Calculations on rhombohedral CoCuAl2 (R3m, no. 160) with PBEsol yield a calculated band gap of 0.00 eV.
Calculations on cubic K6MnCl8 (Fm-3m, no. 225) with PET-OMat-S (machine-learned potential) yield a shear modulus (Hill average) of 8.82 GPa, a Young's modulus (Hill average) of 22.37 GPa, an elastic constant C11 of 32.66 GPa, an elastic constant C12 of 7.78 GPa, an elastic constant C44 of 6.99 GPa and a Poisson's ratio (Hill average) of 0.268.
With PBEsol+D3(BJ)-ATM, we obtain for tetragonal TiSi3O8 (P-4m2, no. 115) (+2% uniaxial strain along [001]) (remark: doubtful) a hole mass (harmonic mean over directions) of 1.533 m_e.
With PBEsol, we obtain for monoclinic LiCu4BiO4 (C2, no. 5) a hole mass (harmonic mean over directions) of 1.493 m_e, a shear modulus (Hill average) of 19.75 GPa and a Young's modulus (Hill average) of 53.74 GPa.
Calculations on a freestanding sheet of ordered WTe0.5Se1.5 with PET-OMAD-S (machine-learned potential) yield a lowest optical phonon at the zone centre (negative if imaginary) of 90.85 cm⁻¹.
Experiment gives unstrained WN2 (R-3m) a volume of 13.18 Å³/atom (diffraction). With PBE, we obtain for hexagonal tungsten dinitride (WN2) (P63/mmc, no. 194) (-1.2% uniaxial strain along [0001]) a volume of 9.6 Å³/atom.
Calculations on monoclinic Zn3GeO4 (Cm, no. 8) with rev-vdW-DF2 (remark: doubtful: it relaxed to a cell whose proportions differ from the given one's by over 8%) yield a formation energy of -1.39 eV/atom.
With PBE0, we obtain for orthorhombic Mg2ZrO4 (Imma, no. 74) a calculated smallest direct gap of 6.399 eV.
Calculations on L11 NiCu (at 4.5 GPa) with PBEsol yield a change in volume of -2.105 %.
With PET-OMat-S (machine-learned potential), we obtain for orthorhombic Ag3CuIn4 (Pmm2, no. 25) (+0.75% biaxial strain in the (001) plane) a volume of 20.9 Å³/atom.
With PBE, we obtain for NdFeSi (P4/nmm) (-3% biaxial strain in the (001) plane) a strain normal to the (001) plane of 3.411 %.
Experimentally, unstrained GaAs (P63mc) has a = 3.989, c = 6.564 Å (powder). Experimentally, unstrained GaAs (zincblende, F-43m) has a density of 5.316 g/cm³ (300 K). Calculations on wurtzite gallium monoarsenide (+3.6% uniaxial strain along [0001]) with PBEsol yield a lattice constant a of 3.969 Å, a lattice constant c of 6.811 Å, a density of 5.169 g/cm³, a mean distance to the nearest neighbour of 2.458 Å, a shortest distance from As to its first shell of neighbours of 2.458 Å and a longest distance from As to its first shell of neighbours of 2.517 Å.
Measurements on Ir (Fm-3m) find a volume of 14.15 Å³/atom (diffraction). Calculations on hcp Ir (P63/mmc) with GFN1-xTB (tight binding) yield a volume of 15.4 Å³/atom.
Calculations on rhombohedral TiWCN (R3m, no. 160) with PBE yield a volume of 10.2 Å³/atom.
With MACE-MPA-0 (machine-learned potential), we obtain for trigonal Ba2MnSnO6 (P-3m1, no. 164) (-0.5% uniaxial strain along [0001]) a volume of 15.6 Å³/atom.
Calculations on ZrV2H4 (I41/a) (+1.2% biaxial strain in the (110) plane) with PBE yield a density of states within about 0.4 eV of the Fermi level of 0.522 states/eV per atom, an energy relative to the unstrained cell of 1.733 meV/atom and a mean in-plane stress, positive in tension of 3.081 GPa.
Experiment gives Gd2CuO4 (I4/mmm) a volume of 12.85 Å³/atom (diffraction). Calculations on tetragonal gadolinium copper oxide (Gd2CuO4) (I4/mmm, no. 139) with PET-OMat-S (machine-learned potential) yield a volume of 13.0 Å³/atom.
With PET-OMat-S (machine-learned potential), we obtain for rhombohedral YSc3O6 (R3, no. 146) (+3% biaxial strain in the (11-20) plane) an energy relative to the unstrained cell of 16.74 meV/atom and a mean in-plane stress, positive in tension of 6.740 GPa.
Calculations on a freestanding sheet of ZnGeCl6 with PBE0@PBE yield an ionization potential of 9.21 eV.
When PtNi3 (Pm-3m) is measured, a = 3.65 Å (L1_2). Calculations on L12 PtNi3 with PBE yield a mean distance to the nearest neighbour of 2.585 Å, a lattice constant a of 3.655 Å and a mean distance from the Ni site to its 12 nearest neighbours of 2.585 Å.
With PET-OMat-S (machine-learned potential), we obtain for hexagonal NbMoCo6 (P-6m2, no. 187) a lowest optical phonon at the zone centre (negative if imaginary) of 122.9 cm⁻¹.
With PBE, we obtain for NaK3H4 (Pmmm) a hole mass (harmonic mean over directions) of 1.302 m_e, a shear modulus (Hill average) of 11.12 GPa, a Young's modulus (Hill average) of 26.87 GPa, a Poisson's ratio (Hill average) of 0.208 and a longitudinal speed of sound in a polycrystal of 4.585 km/s.
With PBE, we obtain for monoclinic Cu2GaAlO4 (C2/m, no. 12) (-1% biaxial strain in the (001) plane) (remark: doubtful) a mean in-plane stress, positive in tension of -3.709 GPa.
Experiment gives Fe3Ge (P63/mmc) a volume of 12.21 Å³/atom (diffraction). Calculations on Fe3Ge (Pm-3m) with PBE yield a volume of 12.1 Å³/atom.
Calculations on cubic ordered Si0.625Ge0.375 (P-43m, no. 215) with optB86b-vdW yield a calculated band gap of 0.51 eV.
Calculations on monoclinic CoCu (C2/m, no. 12) (-1.6% uniaxial strain along [100]) with MEAM (force field) yield a volume of 11.6 Å³/atom.
With SevenNet-l3i5+D3(BJ) (machine-learned potential), we obtain for orthorhombic MgSc2SnO6 (Imm2, no. 44) a lowest optical phonon at the zone centre (negative if imaginary) of -83.09 cm⁻¹.
Calculations on hexagonal Hf4AlN3 (P63/mmc, no. 194) with PBEsol yield a formation energy of -1.61 eV/atom.
With r²SCAN, we obtain for AlBN2 (R3m) (-2% biaxial strain in the (0001) plane) an electron effective mass of 0.43 m_e.
With GFN1-xTB (tight binding), we obtain for rhombohedral SnGeSi4N8 (R3m, no. 160) a volume of 9.5 Å³/atom.
With vdW-DF-cx, we obtain for Cu2AsF (P-4m2) a formation energy of -0.36 eV/atom.
With MACE-MPA-0 (machine-learned potential), we obtain for trigonal ordered In0.5Ga0.5N (P3m1, no. 156) a formation energy of -0.19 eV/atom.